First-principles data

monoclinic Ac4Be3O9 (P21) by r²SCAN => bulk modulus B_0 102 GPa
Hf2Pt2SnGe (R3m) by r2SCAN+rVV10 => shear modulus 71 GPa, modulus of elasticity in tension 186 GPa
tetragonal BaSnN2 (P4/nmm) by HSE => calculated minimum direct band gap 1.13 eV, calculated band gap including spin-orbit coupling 1.01 eV, mass density 6.67 g cm⁻³, energy above the convex hull of competing phases 240 meV per atom
trigonal Mg4(CN2)3Cl2 (P-3m1) by r2SCAN+rVV10 => energy cost of exfoliation per unit area (ΔE_exf) 14.6 meV/Å²
ScGaTeO6 (P321) by r2SCAN+rVV10 => net magnetization 0.0 Bohr magnetons per atom
tetragonal Sr3CrO5 (P4/ncc) by r2SCAN+U => bulk modulus B_0 56 GPa
Ba16AcCu7TaTe7O48 (P4/m) by r2SCAN+U => E_form -2.2 eV per atom
Be5Sb2Te4 (Pnma) by r2SCAN+rVV10 => E_form -0.3 eV per atom
rhombohedral CuZrNS (R-3m) by r²SCAN => shear modulus 59 GPa, modulus of elasticity in tension 156 GPa
orthorhombic ScInSiO5 (Pnma) by HSE => net magnetization 0.0 Bohr magnetons per atom
KNa3Li2Sb2 (R-3m) by HSE => calculated minimum direct band gap 1.76 eV
monoclinic SrAl2O4 (strontium aluminate) (P21), neutral O vacancy, O-rich by r²SCAN => E_form 6.5 eV
orthorhombic V5W4S (Cmcm) by GGA-PBEsol => shear modulus 110 GPa, modulus of elasticity in tension 287 GPa
PbIn16Se7S16 (Cm) by HSEsol => E_form -0.6 eV per atom
rhombohedral LiLa2FeO6 (R-3) by r2SCAN+U => min(E_non-FM) − E_FM -12 meV per magnetic atom
rhombohedral Ta2Re4Fe6Os (R-3m) by r²SCAN => highest magnetic moment on any atom 2.42 Bohr magnetons, magnetization 0.00 T, absolute value of the spin polarization at E_F 0.00 %, min(E_non-FM) − E_FM -29 meV per magnetic atom
triclinic Te3SO12 (P-1) by r²SCAN => mass density 5.06 g cm⁻³, energy above the convex hull of competing phases 29 meV per atom, atomization energy per atom 3.71 eV per atom
triclinic Cd21Se22S (P-1) by HSE => E_form -0.5 eV per atom
Th3ReC4 (Pmmm) by r2SCAN+rVV10 => net magnetization 0.0 Bohr magnetons per atom
Ba2Sr2Cu2MgScO5TeSeF (Pmma) by HSE06+D3 => V/N 16 Å³ per atom
A15 niobium-germanium, (221) slab by r2SCAN+rVV10 => E_vac − E_F 3.9 eV
Ba4Pd (Cmcm) by r²SCAN (remark: the magnetic order is undecided) => highest magnetic moment on any atom 0.06 Bohr magnetons, magnetization 0.01 T
tetragonal TiNiPd2 (P4/mmm) by r²SCAN => E_form -0.5 eV per atom
monoclinic B7C4N7 (Cc) by HSE => calculated bandgap energy 1.8 eV
UPt6Ga (P4/mmm) by r²SCAN => V/N 16 Å³ per atom
SmMgSi (I4/mmm), compare: mixture by BEEF-vdW against the same mixture relaxed again => E(compound) − E(competing-phase mixture) in BEEF-vdW 35 meV per atom
hexagonal Mn2InN (P63/mmc) by GGA-PBEsol => mass density 8.30 g cm⁻³, energy above the convex hull of competing phases 120 meV per atom, total density of states (TDOS) at E_F 0.02 per eV per atom
CsRb3Cd4Cl12 (Pm), (111) surface by r2SCAN+rVV10 => surface energy γ 0.4 J m-2
jadeite (NaAlSi2O6) by r²SCAN => shear modulus 88 GPa, modulus of elasticity in tension 219 GPa [lab value: shear modulus = 85 GPa (single crystal, single-crystal sound velocities)]
RbAl2Hf2N5 (P-3m1) by HSE => calculated minimum direct band gap 2.63 eV
trigonal Ni2PtAl2Si (P-3m1) by r²SCAN => E_form -0.6 eV per atom
tetragonal SmLuO2I2 (P4mm) by DD-r2SCANH (remark: 4f levels left out) => energy by which the lowest direct gap exceeds the band gap with the DD-r2SCANH functional 0.39 eV